DFT results

An Al atom occupying a B lattice site (AlB) in chalcopyrite CuBS2 (1/10 substitution) was studied in r2SCAN+D3(BJ), where its computed widest gap near the Fermi level equals 1.999 eV and its computed gap between filled and empty levels equals 1.999 eV. In experiments on undoped CuBS2 (I-42d), the band gap is 3.61 eV (powder, UV-Vis diffuse reflectance).